We ran r2SCAN on NaCaTiTaO$_{6}$ (No. 4) and found that its volume is 11.5 Å³ per atom.
When a Ba$_{3}$MgTe$_{2}$S$_{3}$(10-10) slab (No. 193) is calculated with r²SCAN+rVV10, the surface energy is 0.38 J/m².
When NaBa$_{2}$WO$_{4}$N (No. 99) is calculated with r2SCAN, the magnetic moment is 0.00 μB per atom.
We ran r2SCAN on NaLi$_{2}$Ti$_{4}$O$_{8}$ (No. 115) and found that its largest atomic moment is 0.33 μB, its magnetisation is 0.00 T, its size of the spin polarisation at Fermi level is 0.00 % and its lead of parallel spins over the best other order is -7 meV per magnetic atom.
We ran r2SCAN on Be$_{2}$Al$_{2}$O$_{5}$ (No. 17) and found that its magnetic moment is 0.00 μB per atom.
When RbAu (No. 225) is calculated with r²SCANh, the formation energy is -0.25 eV per atom.
When V$_{3}$Co$_{2}$BeN (No. 227) is calculated with a learned potential, quasi-harmonic to first order, on a structure that the potential relaxed and DFT didn't, the thermal expansion along c at 300 K by a learned potential is 8.6 10⁻⁶/K.
When orthorhombic GeTe is calculated with an independent-particle absorption spectrum (r²SCAN+rVV10, shifted to HSE06's gap), the computed height of the onset of absorption above the band gap is 0.09 eV, the birefringence at 589 nm is 0.684 and the refractive index at 589 nm is 4.43. Experiment gives GeTe (R3m) a refractive index of 6.
We ran r2SCAN on La$_{2}$LuV$_{3}$O$_{12}$ (No. 15) and found that its density is 5.79 g/cm³, its energy above competing phases is 33 meV/atom and its cohesive energy is 6.59 eV/atom.
We ran r²SCAN+U on P2-NaCoO$_{2}$ (temperature: 300, grain: 20) and found that its lattice thermal conductivity along c at 300 K by the Boltzmann equation in r2SCAN+U is 12.48 W/(m K). In the lab, NaCoO2 (R-3m) shows a thermal conductivity of 37 W/(m K) (in the basal plane, 300 K).
We ran r²SCAN+U, of the electrons alone, at long wavelengths on Ca$_{7}$Cr$_{4}$O$_{16}$(PO$_{4}$)$_{2}$ (No. 1) and found that its refractive index is 1.731 and its birefringence is 0.026.
We ran ensemble Monte Carlo (on r²SCAN's valleys corrected by HSE06) on InGaP$_{2}$ (No. 31) (bands: hse06, direction: fastest, kelvin: 300, field: 20, length: 50) and found that its maximum drift velocity of electrons is 1.65 10⁷ cm/s, its field at which electrons reach 90% of their maximum velocity is 20 kV/cm, its field at the electrons' peak velocity is 31 kV/cm, its fall of the electrons' velocity between the field of its maximum and twice that field is 21 %, its drift velocity of electrons at 20 kV/cm is 1.47 10⁷ cm/s and its mean energy of electrons at 20 kV/cm is 0.087 eV.
We ran r2SCAN on a Cs$_{2}$HgCdBr$_{6}$(210) slab (No. 225) and found that its surface energy is 0.09 J/m².
We ran r2SCAN on CaTa2N2 (P-3m1) (no spin) and found that its volume is 13.5 Å³ per atom.
We ran HSE06 on BaPbSe2 (I41/amd) (carriers: both) and found that its electron mass in HSE06, in the lightest direction is 0.22 mₑ, its electron mass in HSE06, in the heaviest direction is 3.77 mₑ, its density-of-states mass of the electrons in HSE06 is 1.41 mₑ, its assured density-of-states mass of the electrons in HSE06 is 1.41 mₑ, its complexity factor of the electrons in HSE06 is 9.3 and its assured complexity factor of the electrons in HSE06 is 9.3.
We ran r²SCAN0, of the electrons alone, at long wavelengths on Ba$_{2}$Cd(BO$_{3}$)$_{2}$ (No. 68) and found that its birefringence is 0.102 and its refractive index is 1.657.
We ran r²SCAN+rVV10 on ZnSiSe3 (I-42d) and found that its bulk modulus is 43 GPa.
When CsSrH3 (Pm-3m) is calculated with r²SCAN+rVV10, the change of the mean refractive index with pressure is 19.64 10⁻³ per GPa, the largest stress-optic coefficient is 2.66 per TPa, the largest acousto-optic figure of merit for longitudinal sound is 5.60 10⁻¹⁵ s³/kg and the largest Brillouin figure n⁷p²/ρv is 125.8 10⁻⁹ m² s/kg.
When Hf$_{3}$Ni$_{3}$Sb$_{4}$ (No. 220) (temperature: 300, bands: hse06, carriers: electrons, doping: 19) is calculated with AMSET without the carriers' screening of phonons (r²SCAN's bands fitted to HSE06's, with spin-orbit coupling), the Seebeck coefficient with 10¹⁹ electrons per cm³ at 300 K by AMSET is -228 μV/K, the peak power factor with electrons at 300 K by AMSET is 23.1 μW/(cm K²), the peak power factor with electrons at 300 K by AMSET along the best axis is 23.1 μW/(cm K²), the ratio of the best axis's peak power factor with electrons at 300 K by AMSET to the worst axis's at that doping is 1.0 and the peak figure of merit with electrons at 300 K for an assumed lattice is 0.46.
When Li$_{6}$Zn$_{2}$In$_{4}$Ga$_{8}$Se$_{12}$S$_{5}$ (No. 164) is calculated with r²SCAN+rVV10, the density is 4.51 g/cm³, the energy above competing phases is 40 meV/atom and the cohesive energy is 3.45 eV/atom.
When Be$_{3}$Si$_{6}$H$_{8}$F$_{6}$ (No. 5) is calculated with r2SCAN, the computed Kane energy of the transition across the least direct gap is 0.03 eV.
When Li$_{2}$Y$_{2}$MgHfZr$_{2}$N$_{7}$ (No. 160) is calculated with r2SCAN, the bulk modulus is 176 GPa.
When Sn$_{2}$O$_{3}$ (No. 148) is calculated with r²SCAN+rVV10, the volume is 16.8 Å³ per atom.
When KAgS (No. 62) is calculated with HSE06, the computed band gap is 3.24 eV.